First-principles data

Ba₂BiI(112̄0) surface [R3̄m, no. 166], 12.6 Å thin film by SevenNet-l3i5 (machine-learned potential) → surface formation energy 0.33 J/m2
Co3CuAl2 [P4mm], neutral Cu vacancy, 24-atom cell, from the pure elements by MS0 (remark: doubtful: it includes the strain energy of another functional's geometry) → formation enthalpy 0.49 eV
Nb3Au [P4/mmm], (110) surface, 7.1 Å film by HSE06 hybrid DFT → calculated energy band gap 0.00 eV [measured: bulk Nb3Au (Pm-3n): band gap = 0 eV (a metal, no gap)]
Sr₅N₂Se₂ [C2/m, no. 12] by DFT (PBEsol) → directionally averaged hole effective mass (harmonic mean) 1.460 m₀, polycrystalline shear modulus in the Voigt-Reuss-Hill approximation 22.88 GPa, E_VRH 59.24 GPa, Poisson's ratio from the Hill-averaged bulk and shear moduli 0.294, polycrystalline longitudinal sound velocity 4.178 km s⁻¹
CdCo₂F₆(101̄0) surface [P3̄1m, no. 162], 9.0 Å thin film by r2SCAN+rVV10 → net spin moment 0.67 μ_B/atom
TaSnS₄ [C2/m, no. 12], two-dimensional crystal, 3 monolayers by DFT-LDA → electronic density of states near the Fermi level (within about 0.2 eV) 0.413 states/eV per atom
Cd5ZnS6 [R3], Cl substituting for S (site 4 of 4), 1 in 12 by r2SCAN meta-GGA → unit cell dimension a 7.148 angstrom, c-axis length 20.38 angstrom, average distance from the dopant site to its 4 nearest neighbors 2.746 angstrom, change in cell volume per atom 2.805 %
Y₃AlO [R3̄m, no. 166] by HSE06 hybrid DFT → cell volume per atom 20.9 Å³ per atom
FeZrBr₆ [C2/m, no. 12], Te(Br) (site 2 of 2), site fraction 1/24 by r2SCAN+rVV10 (remark: doubtful: it includes the strain energy of another functional's geometry) → substitution energy E_sub 2.60 eV
ordered ZnS₀.₅Se₀.₃₇₅Te₀.₁₂₅ [Pmm2, no. 25] by RS-DDH → calculated maximum gap around the Fermi energy 2.067 eV, calculated E_LUMO − E_HOMO 2.067 eV
Sc₄RhCo₂Zn [R3̄m, no. 166] by PET-OMat-S (machine-learned potential) → bulk modulus B 104 GPa
1T-platinum disulfide [P3̄m1, no. 164] by HSE06+D3 → cell volume per atom 18.5 Å³ per atom [measured: volume = 18.26 Å³/atom (diffraction)]
ordered Hf₀.₅Zr₀.₂₅Ti₀.₂₅S₂ [P3m1, no. 156], Vac(S)⁰ (site 2 of 8), calculated in a cell of 36 atoms by r2SCAN+D3(BJ)-ATM (remark: doubtful) → total spin magnetic moment of the cell 0.219 μ_B, maximum site-projected spin moment 0.032 μ_B
D024 ZrPt₃, Y(Zr) (site 2 of 2), site fraction 1/8 by TM (remark: doubtful: it includes the strain energy of another functional's geometry) → substitution energy E_sub 0.20 eV
SrPtGe(001) surface [P2₁3, no. 198], 13.2 Å thin film by PET-MAD-S 1.6 (machine-learned potential) → surface formation energy 1.03 J/m2
ordered ZnS₀.₆Se₀.₄(100) surface [Imm2, no. 44], 7.7 Å thin film by sX-LDA → calculated energy band gap 3.11 eV
ZrCoNiIn [F4̄3m, no. 216] by r2SCAN+rVV10 → net spin moment 0.49 μ_B/atom
Ba₂GaSn₆ [Fm3̄m, no. 225] by r2SCAN meta-GGA → unit cell dimension a 10.39 angstrom, ρ 6.260 g cm⁻³, mean nearest-neighbor separation 3.142 angstrom, minimum atomic pair distance r_min 2.984 angstrom
MgY2Ga2 [P4/mbm], neutral Y-on-Ga antisite, 30-atom cell by r2SCAN meta-GGA → average outward breathing displacement of the defect's nearest neighbours 0.156 angstrom, maximum host-atom displacement 0.275 angstrom
monoclinic HfO2 [P21/c], Rh substituting for Hf, 1 in 8 by HSE06 hybrid DFT (remark: doubtful: two programs disagree under PBEsol) → substitution energy E_sub 9.84 eV
V₆RhNi [Pm3̄, no. 200] by r2SCAN meta-GGA → calculated energy band gap 0.00 eV
Sr₃Ti₂SnO₉ [P3̄m1, no. 164], Fe(Ti), site fraction 1/4 by HSE06 hybrid DFT → calculated maximum gap around the Fermi energy 2.120 eV, calculated E_LUMO − E_HOMO 0.000 eV, total spin magnetic moment of the cell 4 μ_B, maximum site-projected spin moment 3.800 μ_B
Ga₄NP₂As(010) surface [Cm, no. 8], 9.3 Å thin film by DFT-LDA → ionization energy 5.47 eV
Cu₂PS₄(101) surface [I4̄2m, no. 121], 13.8 Å thin film by r2SCAN+D3(BJ) → electronic density of states near the Fermi level (within about 0.2 eV) 0.872 states/eV per atom
ordered HgSe₀.₅Te₀.₅(110) surface [I4̄2d, no. 122], 9.0 Å thin film by DFT (PBEsol) → ionization energy 5.11 eV
AgPbAsS3 [P21/c], (001) surface, 3.6 Å film by WC (remark: doubtful: it includes the strain energy of another functional's geometry) → surface formation energy 0.25 J/m2
Ta₂AlO₆(001) surface [P4₂/mnm, no. 136], 4.5 Å thin film by r2SCAN meta-GGA (remark: doubtful: a missing or small moment may come from starting with too little spin, or none) → workfunction 4.29 eV
ordered In₀.₇₅Ga₀.₂₅Sb [C2, no. 5] by HSEsol → electronic density of states near the Fermi level (within about 0.4 eV) 0.370 states/eV per atom
CaZrIr4Si4 [P4/mmm] by DFT (PBEsol) → electronic density of states near the Fermi level (within about 0.4 eV) 0.307 states/eV per atom
ordered Ta₀.₅Nb₀.₅W₃ [P4/mmm, no. 123], Nb(Ta)⁰, calculated in a cell of 32 atoms by r2SCAN meta-GGA → average outward breathing displacement of the defect's nearest neighbours -0.003 angstrom, maximum host-atom displacement 0.004 angstrom
CeTiGe [I4/mmm, no. 139] by DFT (PBEsol) → electronic density of states near the Fermi level (within about 0.2 eV) 2.811 states/eV per atom, electron spin polarization in an energy window around EF 40.98 %, maximum site-projected spin moment 0.572 μ_B
Au₉CuIn₂ [P4/mmm, no. 123], Auᵢ⁰, calculated in a cell of 24 atoms by MS-PBEl → electronic density of states near the Fermi level (within about 0.4 eV) 0.305 states/eV per atom